Calculated properties

[DFT (LDA)] PtS2Cl2 in #12, ultrathin sheet, 1L (remark: doubtful: it includes the strain energy of another functional's geometry): formation energy = -0.57 eV per atom
[DFT-HSE06] La2S3 in #12: formation energy = -2.34 eV per atom; vs measured: La2S3 (phase not stated): formation enthalpy = -1284 kJ/mol (298 K)
[DFT-r2SCAN] LaNi2Ga in #166: formation energy = -0.51 eV per atom
[DFT-HSE06] CaGeO3 wollastonite: formation energy = -2.40 eV per atom; vs measured: formation enthalpy = -1280 kJ/mol (298 K, thermochemical tables)
[DFT-HSE06] PbSbO2Cl in #63: formation energy = -1.28 eV per atom
[DFT-HSE06] MgZn3C4N8 in #166: formation energy = -0.18 eV per atom
[vdW-DF3-opt2] Cu12AlGe3 in #229 (remark: doubtful: it includes the strain energy of another functional's geometry): formation energy = -0.02 eV per atom
[DFT-HSE06] Mn4CoPd2Ni in #139 (remark: doubtful: it includes the strain energy of another functional's geometry): formation energy = -0.41 eV per atom
[vdW-DF2] Au8Sn in I4/mmm: formation energy = 0.02 eV per atom
[DFT-r2SCAN] Sc7Ga5Ge6O30 in #1: formation energy = -2.61 eV per atom
[MACE-MPA-0 (machine-learned potential)] Li2IrI3Br3 in #1 (remark: doubtful: it includes the strain energy of another functional's geometry): formation energy = -0.84 eV per atom
[SevenNet-0 (machine-learned potential)] Ta3Nb5Pb in #44: formation energy = 0.08 eV per atom
[MACE-MPA-0 (machine-learned potential)] BaPd3O4 in #223: formation energy = -1.11 eV per atom
[DFT-HSE06] V2O3 in #12 (remark: doubtful: it includes the strain energy of another functional's geometry): formation energy = -2.30 eV per atom; vs measured: V2O3 (R-3c): formation enthalpy = -290 kcal/mol, or -2.52 eV/atom (298 K)
[PET-OMat-S (machine-learned potential)] VSnS4 in #14: formation energy = -0.42 eV per atom
[DFT-r2SCAN] Co3Ni in I4/mmm: formation energy = -0.03 eV per atom
[optPBE-vdW] HfZr2SeSTe4 in #8: formation energy = -1.10 eV per atom
[DFT-HSE06] Ca2Zn2CuAl in Cmcm: formation energy = -0.25 eV per atom
[PET-OMat-S (machine-learned potential)] Cu4Ge2S2TeSe3 in P1: formation energy = -0.22 eV per atom
[MACE-MPA-0 (machine-learned potential)] Mg4IrCu2 in R-3m: formation energy = -0.17 eV per atom
[DFT-PBEsol] Mn2FePtNiPd7 in #8: formation energy = -0.15 eV per atom
[DFT-r2SCAN] Sc5CoGa4 in P4/mmm: formation energy = -0.62 eV per atom
[DFT (LDA)] Sc4CS3 in #139: formation energy = -1.85 eV per atom
[r²SCAN+rVV10] Li2H8AsPC2O6 in #4: formation energy = -1.18 eV per atom
[DFT-HSE06] V3Ir5 in Amm2: formation energy = -0.58 eV per atom
[DFT (LDA)] Ca4Au3Bi in #166 (remark: doubtful: it includes the strain energy of another functional's geometry): formation energy = -0.81 eV per atom
[DFT (LDA)] Hg2ZnSTe2 in #119 (remark: doubtful: it includes the strain energy of another functional's geometry): formation energy = -0.21 eV per atom
[DFT-PBEsol] NaLiCO3 in #194: formation energy = -1.72 eV per atom
[DFT (LDA)] Al4SeS5 in #8: formation energy = -1.17 eV per atom
[MACE-MPA-0 (machine-learned potential)] CsRbC2O2 in #63: formation energy = -0.93 eV per atom
[SCAN+rVV10] InAlS2 in #140 (remark: doubtful: it includes the strain energy of another functional's geometry): formation energy = -1.05 eV per atom
[MACE-MPA-0 (machine-learned potential)] Cu3AgAl4O8 in R-3m: formation energy = -2.16 eV per atom